Calculated properties

B₄Fe₈Mn₃Th₃ (space group P6/mmm) / r2SCAN (remark: the magnetic order is undecided) / largest atomic magnetic moment 2.74 Bohr magnetons / saturation magnetic polarisation J_s 1.11 T / absolute DOS spin polarization at E_F 77 % / magnetic energy difference ΔE = E_other − E_FM (lowest-energy other order) 1 meV per magnetic atom
Mn₁₃O₂₄P₂ (space group F222) / r²SCAN+U / largest atomic magnetic moment 4.37 Bohr magnetons / saturation magnetic polarisation J_s 1.48 T / magnetic energy difference ΔE = E_other − E_FM (lowest-energy other order) 4 meV per magnetic atom
BaBiCuF₇ (space group P2₁/c) / r2SCAN / largest atomic magnetic moment 0.75 Bohr magnetons / saturation magnetic polarisation J_s 0.00 T / magnetic energy difference ΔE = E_other − E_FM (lowest-energy other order) -1 meV per magnetic atom
CoNi (space group P6̄m2) / r2SCAN / largest atomic magnetic moment 1.96 Bohr magnetons / saturation magnetic polarisation J_s 1.40 T / absolute DOS spin polarization at E_F 71 % / magnetic energy difference ΔE = E_other − E_FM (lowest-energy other order) 18 meV per magnetic atom; vs observed: CoNi (alloy, Fm-3m): ordered moment 1.8 μB (for Co, neutron diffuse scattering), saturation moment per atom 1.235 μB (magnetic induction)
NiPPd₅ (space group P4/mmm) / r2SCAN / largest atomic magnetic moment 1.36 Bohr magnetons / saturation magnetic polarisation J_s 0.00 T / absolute DOS spin polarization at E_F 0.00 % / magnetic energy difference ΔE = E_other − E_FM (lowest-energy other order) -22 meV per magnetic atom
Sr3IrO5 (space group P21) / r2SCAN (remark: the magnetic order is undecided) / largest atomic magnetic moment 0.47 Bohr magnetons / saturation magnetic polarisation J_s 0.09 T
Mn2Ni (space group Immm) / r2SCAN / largest atomic magnetic moment 3.72 Bohr magnetons / saturation magnetic polarisation J_s 0.00 T / absolute DOS spin polarization at E_F 0.00 % / magnetic energy difference ΔE = E_other − E_FM (lowest-energy other order) -138 meV per magnetic atom
Co₂PtSc (space group P4mm) / r2SCAN (remark: the magnetic order is undecided) / largest atomic magnetic moment 1.96 Bohr magnetons / saturation magnetic polarisation J_s 0.73 T / absolute DOS spin polarization at E_F 35 % / magnetic energy difference ΔE = E_other − E_FM (lowest-energy other order) 0.0 meV per magnetic atom
Co₂F₇Ga (space group P2₁2₁2) / r²SCAN+U / largest atomic magnetic moment 2.64 Bohr magnetons / saturation magnetic polarisation J_s 0.00 T / magnetic energy difference ΔE = E_other − E_FM (lowest-energy other order) -11 meV per magnetic atom
H₆LiMnNa₂ (space group Fm3̄m) / r2SCAN / largest atomic magnetic moment 1.56 Bohr magnetons / saturation magnetic polarisation J_s 0.00 T / magnetic energy difference ΔE = E_other − E_FM (lowest-energy other order) -3 meV per magnetic atom
Hf₄La₃N₃ (space group R3̄m) / r2SCAN (remark: the magnetic order is undecided) / largest atomic magnetic moment 0.13 Bohr magnetons / saturation magnetic polarisation J_s 0.02 T / absolute DOS spin polarization at E_F 1 % / magnetic energy difference ΔE = E_other − E_FM (lowest-energy other order) 0.4 meV per magnetic atom
Be₂MgV (space group Pmm2) / r2SCAN / largest atomic magnetic moment 1.84 Bohr magnetons / saturation magnetic polarisation J_s 0.06 T / absolute DOS spin polarization at E_F 2 %
Mo₂O₆Si (space group P2₁) / r2SCAN / largest atomic magnetic moment 0.23 Bohr magnetons / saturation magnetic polarisation J_s 0.00 T / absolute DOS spin polarization at E_F 3 %
Cr₂GeSe₆Ti (space group Fdd2) / r2SCAN / largest atomic magnetic moment 2.94 Bohr magnetons / saturation magnetic polarisation J_s 0.32 T / magnetic energy difference ΔE = E_other − E_FM (lowest-energy other order) 17 meV per magnetic atom
Al₃CrPd (space group P3m1) / r2SCAN (remark: the magnetic order is undecided) / largest atomic magnetic moment 3.20 Bohr magnetons / absolute DOS spin polarization at E_F 0.00 %
Mn₃Ni (space group P4/nmm) / r2SCAN / largest atomic magnetic moment 3.80 Bohr magnetons / saturation magnetic polarisation J_s 0.00 T / absolute DOS spin polarization at E_F 0.00 % / magnetic energy difference ΔE = E_other − E_FM (lowest-energy other order) -161 meV per magnetic atom
Ce₂Co₃N₂P₂ (space group I4mm) / r²SCAN+rVV10 / largest atomic magnetic moment 0.66 Bohr magnetons / absolute DOS spin polarization at E_F 0.00 % / magnetic energy difference ΔE = E_other − E_FM (lowest-energy other order) -34 meV per magnetic atom
FeRuSi (space group Cmcm) / r2SCAN / largest atomic magnetic moment 2.68 Bohr magnetons / saturation magnetic polarisation J_s 0.90 T / absolute DOS spin polarization at E_F 50 % / magnetic energy difference ΔE = E_other − E_FM (lowest-energy other order) 20.7 meV per magnetic atom
Ca2TiF6 (space group Pmmn) / r²SCAN+U / largest atomic magnetic moment 1.48 Bohr magnetons / saturation magnetic polarisation J_s 0.00 T / magnetic energy difference ΔE = E_other − E_FM (lowest-energy other order) -1 meV per magnetic atom
Rb3Fe2GaO6 (space group P21) / r2SCAN / largest atomic magnetic moment 3.56 Bohr magnetons / saturation magnetic polarisation J_s 0.00 T / magnetic energy difference ΔE = E_other − E_FM (lowest-energy other order) -413 meV per magnetic atom
RbFeTe2 (space group I-4m2) / r2SCAN / largest atomic magnetic moment 3.44 Bohr magnetons / saturation magnetic polarisation J_s 0.00 T / magnetic energy difference ΔE = E_other − E_FM (lowest-energy other order) -365 meV per magnetic atom
RuSb₆Y₃ (space group P1) / r²SCAN+rVV10 (remark: the magnetic order is undecided) / largest atomic magnetic moment 0.24 Bohr magnetons / saturation magnetic polarisation J_s 0.00 T / absolute DOS spin polarization at E_F 0.00 % / magnetic energy difference ΔE = E_other − E_FM (lowest-energy other order) 1 meV per magnetic atom
Mn₇O₁₂Sn (space group Pa3̄) / r²SCAN+U / largest atomic magnetic moment 3.82 Bohr magnetons / saturation magnetic polarisation J_s 1.53 T / absolute DOS spin polarization at E_F 100 % / magnetic energy difference ΔE = E_other − E_FM (lowest-energy other order) 10 meV per magnetic atom
BaCr₂O₆Ru (space group Pnma) / r²SCAN+U (remark: the magnetic order is undecided) / largest atomic magnetic moment 2.39 Bohr magnetons / saturation magnetic polarisation J_s 0.00 T / magnetic energy difference ΔE = E_other − E_FM (lowest-energy other order) -37 meV per magnetic atom